PET-OMAD-S (machine-learned potential) run on PbSiAs2 [No. 122] (remark: without LO-TO splitting) finished: top zone-centre optical mode = 392 1/cm
DFT-HSE06 run on TaNi6Sn [P4/mmm] (remark: without LO-TO splitting) finished: top zone-centre optical mode = 260 1/cm
DFT-PBEsol run on CsIn2 [No. 74] (remark: without LO-TO splitting) finished: top zone-centre optical mode = 114 1/cm
DFT-PBEsol run on Y4CS3 [No. 139] (remark: without LO-TO splitting) finished: top zone-centre optical mode = 449 1/cm
optB88-vdW run on K2LiP [R3m] (remark: doubtful: it relaxed to a cell whose proportions differ from the given one's by over 8%; without LO-TO splitting) finished: top zone-centre optical mode = 296 1/cm
DFT-r2SCAN run on B2 TiRu [No. 221], -4.5% [111] uniaxial strain, lateral dimensions fixed (remark: without LO-TO splitting) finished: top zone-centre optical mode = 272 1/cm
DFT-PBEsol run on SnGe3C2 [No. 156], under 2.5 GPa pressure (remark: without LO-TO splitting) finished: top zone-centre optical mode = 652 1/cm
DFT-PBEsol run on Ti2Fe3P2 [No. 160], at the lattice parameters of Ti2Ru3P2 (remark: without LO-TO splitting) finished: top zone-centre optical mode = 295 1/cm
DFT-r2SCAN run on TaNi [No. 129], (001) biaxial strain, ε = +0.75% (remark: without LO-TO splitting) finished: top zone-centre optical mode = 224 1/cm
PBEsol+D4 run on RbKMgH4 [I4mm] (remark: without LO-TO splitting) finished: top zone-centre optical mode = 1144 1/cm
BEEF-vdW run on SbNO [No. 9], (001) biaxial strain, ε = -0.5% (remark: without LO-TO splitting) finished: top zone-centre optical mode = 812 1/cm
SevenNet-0 (machine-learned potential) run on SnGe5 [No. 44] (remark: without LO-TO splitting) finished: top zone-centre optical mode = 204 1/cm
DFT-PBEsol run on Cu2Sb-type MnAlGe, under 20 GPa pressure (remark: without LO-TO splitting) finished: top zone-centre optical mode = 403 1/cm
DFT-PBEsol run on Cu2ZnSiS2Te2 [No. 5], (001) biaxial strain, ε = +1.5% (remark: without LO-TO splitting) finished: top zone-centre optical mode = 440 1/cm
DFT-PBEsol run on Zr2SnN [No. 166] (remark: without LO-TO splitting) finished: top zone-centre optical mode = 534 1/cm
DFT-PBEsol run on YInCO [No. 166] (remark: without LO-TO splitting) finished: top zone-centre optical mode = 576 1/cm
PET-OMat-S (machine-learned potential) run on Ir3Zn [No. 139] (remark: without LO-TO splitting) finished: top zone-centre optical mode = 214 1/cm
rVV10 run on 2H-WSe2 (remark: without LO-TO splitting) finished: top zone-centre optical mode = 290 1/cm [measured: highest zone-centre phonon 310 cm⁻¹ (resonant Raman scattering)]
SevenNet-0 (machine-learned potential) run on CuGeSbTe [No. 160] (remark: without LO-TO splitting) finished: top zone-centre optical mode = 186 1/cm
DFT-r2SCAN run on AgBTe2 [No. 12] (remark: without LO-TO splitting) finished: top zone-centre optical mode = 979 1/cm
PET-OMAD-S (machine-learned potential) run on Ga3Al2N4P [No. 160], (10-10) biaxial strain, ε = +1% (remark: without LO-TO splitting) finished: top zone-centre optical mode = 725 1/cm
DFT-PBEsol run on Rh3Sb [No. 194] (remark: without LO-TO splitting) finished: top zone-centre optical mode = 251 1/cm
DFT-PBEsol run on NaS [P-1] (remark: without LO-TO splitting) finished: top zone-centre optical mode = 445 1/cm [measured: NaS (P63/mmc): highest zone-centre phonon 450 cm⁻¹ (powder, Raman)]
DFT-PBEsol run on Cs2KCo3Se6 [C2/m], +2.4% biaxial strain in the (100) plane, other dimensions held (remark: without LO-TO splitting) finished: top zone-centre optical mode = 258 1/cm
r²SCAN+D3(BJ) run on Zr3SeS5 [R3], -0.5% biaxial strain in the (0001) plane (remark: without LO-TO splitting) finished: top zone-centre optical mode = 328 1/cm
PET-OMat-S (machine-learned potential) run on KNaHgTe2 [No. 119] (remark: without LO-TO splitting) finished: top zone-centre optical mode = 189 1/cm
DFT-r2SCAN run on In2Te3 [No. 11], at the lattice parameters of Sc2Te3 (remark: without LO-TO splitting) finished: top zone-centre optical mode = 171 1/cm
DFT-PBEsol run on CuS [P63mc], +2.4% biaxial strain in the (0001) plane, other dimensions held (remark: without LO-TO splitting) finished: top zone-centre optical mode = 310 1/cm [measured: CuS (hexagonal, P63/mmc): highest zone-centre phonon 474 cm⁻¹ (film, Raman spectroscopy)]
DFT-r2SCAN run on Mg3Zn2Te5 [No. 119], +0.75% [001] uniaxial strain (remark: without LO-TO splitting) finished: top zone-centre optical mode = 299 1/cm
GFN1-xTB (tight binding) run on In4GaP5 [No. 160] (remark: without LO-TO splitting) finished: top zone-centre optical mode = 364 1/cm
vdW-DF-cx run on SiTe2 [Ibam], -1.5% biaxial strain in the (001) plane (remark: without LO-TO splitting) finished: top zone-centre optical mode = 390 1/cm
EAM (force field) run on Fe3PtNi2 [Cmmm] (remark: without LO-TO splitting) finished: top zone-centre optical mode = 285 1/cm